Cd2 I1 P3 (space group C2/c), calculated at 600 K by DFT (r2SCAN) -> κL along a 1.1 W/m·K, b-direction phonon thermal conductivity kph 0.98 W/m·K, c-axis lattice thermal conductivity 1.3 W/m·K
Ca2 O6 Sb1 Y1 (space group Pc), calculated at 300 K by DFT (r2SCAN) -> κL 1.5 W/m·K, isotopically pure lattice thermal conductivity 1.5 W/m·K, lattice thermal conductivity of a polycrystal with 100 nm grains 1.4 W/m·K, phonon thermal diffusivity Dph 0.60 mm²/s, isochoric heat capacity per unit volume 2.50 MJ/(m³ K), heat-capacity-weighted anharmonic phonon linewidth as a percentage of frequency 6.2
La3AuGeSe7 (space group P63), at 300 K by r2SCAN+rVV10 -> κL 1.5 W/m·K, isotopically pure lattice thermal conductivity 1.5 W/m·K, lattice thermal conductivity of a polycrystal with 100 nm grains 1.0 W/m·K, phonon thermal diffusivity Dph 0.98 mm²/s, isochoric heat capacity per unit volume 1.54 MJ/(m³ K), heat-capacity-weighted anharmonic phonon linewidth as a percentage of frequency 1.4
S2 Sc2 Te1 (space group Immm), calculated at 600 K by r2SCAN+rVV10 -> κL along a 3.1 W/m·K, b-direction phonon thermal conductivity kph 3.6 W/m·K, c-axis lattice thermal conductivity 2.0 W/m·K
Ga2Ti7O6 (space group C2/m), at 600 K by DFT (r2SCAN) (remark: metallic, and in good metals electrons carry most of the heat; by r2SCAN, their part is 6.8 W/(m K) at 300 K; the lattice part leaves out scattering by electrons, so may be too high) -> κL along a 4.4 W/m·K, b-direction phonon thermal conductivity kph 6.5 W/m·K, c-axis lattice thermal conductivity 4.5 W/m·K
BaCu2Te2 (space group Pnma), at 300 K by r2SCAN+rVV10 -> κL 0.49 W/m·K, isotopically pure lattice thermal conductivity 0.49 W/m·K, lattice thermal conductivity of a polycrystal with 100 nm grains 0.47 W/m·K, phonon thermal diffusivity Dph 0.31 mm²/s, isochoric heat capacity per unit volume 1.60 MJ/(m³ K), heat-capacity-weighted anharmonic phonon linewidth as a percentage of frequency 7.6; vs experiment: thermal conductivity 0.9 W/(m K) (298 K)
B2 Ga1 Li3 O6 (space group P-1), calculated at 300 K by DFT (r2SCAN) -> κL 5.2 W/m·K, isotopically pure lattice thermal conductivity 5.2 W/m·K, lattice thermal conductivity of a polycrystal with 100 nm grains 3.6 W/m·K, phonon thermal diffusivity Dph 1.9 mm²/s, isochoric heat capacity per unit volume 2.68 MJ/(m³ K), heat-capacity-weighted anharmonic phonon linewidth as a percentage of frequency 2.5
In1 Ir1 O6 Sc1 (space group P-31c), calculated at 300 K by DFT (r2SCAN) -> κL 9.6 W/m·K, isotopically pure lattice thermal conductivity 9.6 W/m·K, lattice thermal conductivity of a polycrystal with 100 nm grains 5.5 W/m·K, phonon thermal diffusivity Dph 3.6 mm²/s, isochoric heat capacity per unit volume 2.64 MJ/(m³ K), heat-capacity-weighted anharmonic phonon linewidth as a percentage of frequency 1.4
Cs2Li2ThTe4 (space group C2/m), at 300 K by r2SCAN+rVV10 -> κL 1.2 W/m·K, isotopically pure lattice thermal conductivity 1.2 W/m·K, lattice thermal conductivity of a polycrystal with 100 nm grains 0.92 W/m·K, phonon thermal diffusivity Dph 1.1 mm²/s, isochoric heat capacity per unit volume 1.09 MJ/(m³ K), heat-capacity-weighted anharmonic phonon linewidth as a percentage of frequency 1.9
orthorhombic Tb2TiO5, calculated at 600 K by DFT (r2SCAN) -> κL 3.9 W/m·K, isotopically pure lattice thermal conductivity 3.9 W/m·K, lattice thermal conductivity of a polycrystal with 100 nm grains 2.8 W/m·K, phonon thermal diffusivity Dph 1.4 mm²/s, isochoric heat capacity per unit volume 2.84 MJ/(m³ K), heat-capacity-weighted anharmonic phonon linewidth as a percentage of frequency 4.6
CoMn2O6 (space group C2/m), at 300 K by r2SCAN+U+rVV10 -> κL along a 76 W/m·K, b-direction phonon thermal conductivity kph 180 W/m·K, c-axis lattice thermal conductivity 58 W/m·K
Ba6Te5Se (space group C2/m), at 600 K by r2SCAN+rVV10 -> κL along a 2.4 W/m·K, b-direction phonon thermal conductivity kph 2.2 W/m·K, c-axis lattice thermal conductivity 2.4 W/m·K
Ba4 In1 Nb1 O8 (space group Cmmm), calculated at 300 K by DFT (r2SCAN) -> κL 3.0 W/m·K, isotopically pure lattice thermal conductivity 3.0 W/m·K, lattice thermal conductivity of a polycrystal with 100 nm grains 2.2 W/m·K, phonon thermal diffusivity Dph 1.4 mm²/s, isochoric heat capacity per unit volume 2.14 MJ/(m³ K), heat-capacity-weighted anharmonic phonon linewidth as a percentage of frequency 3.5
Ag1 Ge1 Mn2 Te4 (space group I-42m), calculated at 300 K by r2SCAN+rVV10 -> κL 1.5 W/m·K, isotopically pure lattice thermal conductivity 1.5 W/m·K, lattice thermal conductivity of a polycrystal with 100 nm grains 1.0 W/m·K, phonon thermal diffusivity Dph 1.2 mm²/s, isochoric heat capacity per unit volume 1.28 MJ/(m³ K), heat-capacity-weighted anharmonic phonon linewidth as a percentage of frequency 2.4
I3 La2 N1 (space group C2/m), calculated at 300 K by r2SCAN+rVV10 -> κL along a 0.66 W/m·K, b-direction phonon thermal conductivity kph 2.8 W/m·K, c-axis lattice thermal conductivity 0.85 W/m·K
Ge1 Mg1 O8 P2 (space group C2/m), calculated at 600 K by DFT (r2SCAN) -> κL along a 5.0 W/m·K, b-direction phonon thermal conductivity kph 6.7 W/m·K, c-axis lattice thermal conductivity 3.1 W/m·K
Sr2MgRhO6 (space group I4/m), at 300 K by DFT (r2SCAN) -> κL 2.5 W/m·K, isotopically pure lattice thermal conductivity 2.6 W/m·K, lattice thermal conductivity of a polycrystal with 100 nm grains 2.3 W/m·K, phonon thermal diffusivity Dph 0.93 mm²/s, isochoric heat capacity per unit volume 2.73 MJ/(m³ K), heat-capacity-weighted anharmonic phonon linewidth as a percentage of frequency 3.7
SNAS (Sr3Al3NbSi2O14), calculated at 600 K by DFT (r2SCAN) -> κL 1.8 W/m·K, isotopically pure lattice thermal conductivity 1.8 W/m·K, lattice thermal conductivity of a polycrystal with 100 nm grains 1.7 W/m·K, phonon thermal diffusivity Dph 0.61 mm²/s, isochoric heat capacity per unit volume 2.89 MJ/(m³ K), heat-capacity-weighted anharmonic phonon linewidth as a percentage of frequency 4.6
Mg2Mn2Ta2O9 (space group P-3c1), at 300 K by r2SCAN+U -> κL along a 5.4 W/m·K, b-direction phonon thermal conductivity kph 5.4 W/m·K, c-axis lattice thermal conductivity 5.7 W/m·K
Fe1 S1 Te1 (space group Pmn21), calculated at 600 K by DFT (r2SCAN) -> κL 7.0 W/m·K, isotopically pure lattice thermal conductivity 7.2 W/m·K, lattice thermal conductivity of a polycrystal with 100 nm grains 4.9 W/m·K, phonon thermal diffusivity Dph 3.0 mm²/s, isochoric heat capacity per unit volume 2.32 MJ/(m³ K), heat-capacity-weighted anharmonic phonon linewidth as a percentage of frequency 0.95
FeSe2 (space group Pa-3), at 300 K by DFT (r2SCAN) -> κL 20 W/m·K, isotopically pure lattice thermal conductivity 24 W/m·K, lattice thermal conductivity of a polycrystal with 100 nm grains 13 W/m·K, phonon thermal diffusivity Dph 8.3 mm²/s, isochoric heat capacity per unit volume 2.35 MJ/(m³ K), heat-capacity-weighted anharmonic phonon linewidth as a percentage of frequency 0.25; vs experiment: FeSe2 (Pnnm): thermal conductivity 7.96 W/(m K) (polycrystal, 99.7% dense, 300 K, less the electrons' part, laser flash)
O'3-NaNiO2 (space group C2/m), calculated at 600 K by r2SCAN+U -> κL along a 5.8 W/m·K, b-direction phonon thermal conductivity kph 14 W/m·K, c-axis lattice thermal conductivity 3.9 W/m·K
SbS2 (space group C2/m), at 300 K by r2SCAN+rVV10 -> κL 1.7 W/m·K, isotopically pure lattice thermal conductivity 1.7 W/m·K, lattice thermal conductivity of a polycrystal with 100 nm grains 1.5 W/m·K, phonon thermal diffusivity Dph 1.1 mm²/s, isochoric heat capacity per unit volume 1.59 MJ/(m³ K), heat-capacity-weighted anharmonic phonon linewidth as a percentage of frequency 6.8
CuSbO3F (space group P-1), at 300 K by DFT (r2SCAN) -> κL 7.6 W/m·K, isotopically pure lattice thermal conductivity 7.7 W/m·K, lattice thermal conductivity of a polycrystal with 100 nm grains 4.9 W/m·K, phonon thermal diffusivity Dph 2.9 mm²/s, isochoric heat capacity per unit volume 2.64 MJ/(m³ K), heat-capacity-weighted anharmonic phonon linewidth as a percentage of frequency 1.9
Al(TeO3)F (space group P21/c), at 300 K by DFT (r2SCAN) -> κL along a 8.6 W/m·K, b-direction phonon thermal conductivity kph 9.2 W/m·K, c-axis lattice thermal conductivity 9.2 W/m·K
Cs2 Li1 Nb1 S4 (space group P-1), calculated at 300 K by r2SCAN+rVV10 -> κL along a 0.70 W/m·K, b-direction phonon thermal conductivity kph 0.57 W/m·K, c-axis lattice thermal conductivity 0.52 W/m·K
Al1 Cu1 Ge1 Te4 (space group I-4), calculated at 300 K by r2SCAN+rVV10 -> κL 5.4 W/m·K, isotopically pure lattice thermal conductivity 5.5 W/m·K, lattice thermal conductivity of a polycrystal with 100 nm grains 3.0 W/m·K, phonon thermal diffusivity Dph 4.0 mm²/s, isochoric heat capacity per unit volume 1.35 MJ/(m³ K), heat-capacity-weighted anharmonic phonon linewidth as a percentage of frequency 1.4
Cd1 In1 Sb1 Te1 (space group R3m), calculated at 300 K by r2SCAN+rVV10 -> κL along a 5.4 W/m·K, b-direction phonon thermal conductivity kph 5.4 W/m·K, c-axis lattice thermal conductivity 5.2 W/m·K
Ca7 Cl2 H12 (space group P-6), calculated at 300 K by DFT (r2SCAN) -> κL 7.3 W/m·K, isotopically pure lattice thermal conductivity 7.7 W/m·K, lattice thermal conductivity of a polycrystal with 100 nm grains 5.3 W/m·K, phonon thermal diffusivity Dph 4.1 mm²/s, isochoric heat capacity per unit volume 1.77 MJ/(m³ K), heat-capacity-weighted anharmonic phonon linewidth as a percentage of frequency 1.7
CmHCl2 (space group R3m), calculated at 600 K by r2SCAN+rVV10 -> κL along a 5.6 W/m·K, b-direction phonon thermal conductivity kph 5.6 W/m·K, c-axis lattice thermal conductivity 0.57 W/m·K
Sc2InIrO8 (space group Cmmm), at 600 K by DFT (r2SCAN) -> κL along a 5.2 W/m·K, b-direction phonon thermal conductivity kph 3.8 W/m·K, c-axis lattice thermal conductivity 5.2 W/m·K
B4 Mo1 Y1 (space group Pbam), calculated at 300 K by DFT (r2SCAN) -> κL 44 W/m·K, isotopically pure lattice thermal conductivity 47 W/m·K, lattice thermal conductivity of a polycrystal with 100 nm grains 14 W/m·K, phonon thermal diffusivity Dph 17 mm²/s, isochoric heat capacity per unit volume 2.55 MJ/(m³ K), heat-capacity-weighted anharmonic phonon linewidth as a percentage of frequency 0.39